First-principles data

Crystal, Space group, System, Method, Remark, Result, measured
NbCo₇, No. 225, "neutral cobalt-on-niobium antisite defect (Co(Nb)), 32-atom cell", LDA, -, "near-Fermi-level density of states (DOS, window half-width ≈ 0.4 eV) 1.393 states/eV per atom; DOS spin polarization near E_F -29.89 %; net spin magnetisation per cell 34.68 μB; highest spin magnetic moment among all atomic sites 1.630 μB", -
Pd4CuAl3, P4/mmm, "neutral Pd vacancy (8-fold site), 32-atom cell, from the pure elements", r2SCAN, -, formation energy E_f 1.79 eV, -
NbMo₂Se₆, -, "neutral selenium-site vacancy (V(Se)) (next to 3 Mo) in a sheet, 27-atom cell", HSE06+SOC, doubtful, calculated max. energy gap near E_F 0.510 eV; calculated HOMO-LUMO energy gap ΔE_HL 0.510 eV, -
Heusler TaCo₂Al, -, "arsenic substitutional on aluminum (As(Al)), 1 in 8", optB88-vdW, -, "near-Fermi-level density of states (DOS, window half-width ≈ 0.4 eV) 0.645 states/eV per atom; DOS spin polarization near E_F -27.72 %; net spin magnetisation per cell 16.17 μB; highest spin magnetic moment among all atomic sites 0.987 μB", -
BSeS, No. 2, -, LDA, -, calculated max. energy gap near E_F 1.582 eV; calculated HOMO-LUMO energy gap ΔE_HL 1.582 eV, -
Mg₇NiO₈, No. 123, "indium substitutional on magnesium (In(Mg)) (site 3 of 4), 1 in 28", r2SCAN, -, a 4.226 Å; cell length c 8.435 Å; avg. dopant–NN distance (6 neighbors) 2.143 Å; ΔV/V (per-atom volumes) 1.673 %, -
LaZn₂GaGe, No. 44, -, BLYP, -, "near-Fermi-level density of states (DOS, window half-width ≈ 0.2 eV) 0.282 states/eV per atom", -
SiO2, Ibam, -, rigid-ion Morse (force field), -, volume per atom 12.1 Å^3/atom, SiO2 (P3221): volume = 12.55 Å³/atom (diffraction)